First-principles data

MgLa2TiO6 [C2/m] | vdW-DF-cx | calculated minimum direct band gap: 3.400 eV
ZnTa2O6 [P42/mnm] | TASK | calculated minimum direct band gap: 3.997 eV [experiment: ZnTa2O6 (Pbcn): band gap = 4.36 eV]
Al<sub>4</sub>In<sub>3</sub>P<sub>7</sub> [R3m], +3.6% strain applied along the [1-100] axis | HSE06 | calculated minimum direct band gap: 2.333 eV
AlGa<sub>2</sub>P<sub>3</sub> [P3m1] | HSE06 | calculated minimum direct band gap: 2.891 eV
CaHgI2 [R-3m], +4.5% biaxial strain in the (11-20) plane, other dimensions held | HSE06 | calculated minimum direct band gap: 4.292 eV
trigonal Se, sheared by +2.25% between the [0001] and [1-100] axes | HSE06+D3(BJ) | calculated minimum direct band gap: 1.639 eV | E<sub>strained</sub> − E<sub>unstrained</sub>: 1.290 meV atom⁻¹ | σ<sub>shear</sub>: 0.732 GPa [experiment: unstrained Se (P3221): smallest direct gap = 1.95 eV (at an unstated temperature)]
Pb5HgSe3Te3 [P3m1] | TASK | calculated minimum direct band gap: 1.262 eV
Zn2GaPN4 [I-4], +3% biaxial strain in the (001) plane | optPBE-vdW | calculated minimum direct band gap: 2.583 eV
AlCsSe<sub>3</sub> [Cc] | B3LYP | calculated minimum direct band gap: 3.170 eV | Voigt–Reuss–Hill shear modulus: 4.26 GPa | aggregate Young's modulus Y (VRH): 11.12 GPa | polycrystalline Poisson's ratio ν (Hill average): 0.306 | polycrystalline P-wave velocity: 2.092 km/s | polycrystalline transverse sound velocity: 1.107 km/s
TlMgAsCl<sub>6</sub> [P312], same cell size and shape as MgTlSbCl<sub>6</sub> | RS-DDH | calculated minimum direct band gap: 5.243 eV
Be2Zn3SSe4 [R3m], at 6 GPa | HSE06 | calculated minimum direct band gap: 3.256 eV
CdMgS<sub>2</sub> [R3m] | MS2 | calculated minimum direct band gap: 2.306 eV
CaB<sub>2</sub>HfO<sub>6</sub> [R-3c] | HSE06 | calculated minimum direct band gap: 6.993 eV
Ca<sub>5</sub>SrAs<sub>3</sub>At<sub>3</sub> [Cm], external pressure of 6 GPa | r2SCAN | calculated minimum direct band gap: 1.917 eV
PtS [P42/mmc], +1.5% shear strain between [110] and [001] | HSE06 | calculated minimum direct band gap: 1.763 eV [experiment: unstrained PtS (P42/mmc): band gap = 0.64 eV (thermal gap)]
Mo<sub>2</sub>SrBaO<sub>8</sub> [Pm], -0.8% (100) biaxial strain | PBEsol | calculated minimum direct band gap: 3.909 eV [experiment: Mo2SrBaO8 (alloy, I41/a): band gap = 4.71 eV (nanostructure, UV-visible absorption)]
Ga<sub>3</sub>SiCN<sub>3</sub> [Pm] | RS-DDH | calculated minimum direct band gap: 3.971 eV
wurtzite BP, -3.6% [0001] uniaxial strain, lateral dimensions fixed | HISS | calculated minimum direct band gap: 3.838 eV [experiment: BP (F-43m): smallest direct gap = 4.25 eV (film, photo- and electroreflectance)]
Ag3PSe4 [Pmn21] | evGW0@r2SCAN | calculated minimum direct band gap: 1.488 eV
In<sub>2</sub>Ag<sub>2</sub>SeS<sub>3</sub> [C2], +0.5% (001) biaxial strain | evGW0@r2SCAN | calculated minimum direct band gap: 1.173 eV
Al<sub>2</sub>Ga<sub>2</sub>As<sub>2</sub>PSb [P2] | PBEsol | calculated minimum direct band gap: 0.406 eV
Al<sub>2</sub>Zn<sub>2</sub>MgO<sub>6</sub> [R3m] | HSE06 | calculated minimum direct band gap: 4.062 eV
Sb<sub>2</sub>Te<sub>2</sub>Se [P2<sub>1</sub>/m] | HSE06 | calculated minimum direct band gap: 0.765 eV | m<sub>h</sub>* (harmonic average over directions): 0.254 mₑ [experiment: Sb2Te2Se (alloy, R-3m): band gap = 0.24 eV (300 K, infrared transmission)]
ZnS [P6<sub>3</sub>mc], +1% (0001) biaxial strain | r2SCAN | calculated minimum direct band gap: 2.600 eV [experiment: unstrained ZnS (cubic, F-43m): band gap = 3.68 eV (298 K)]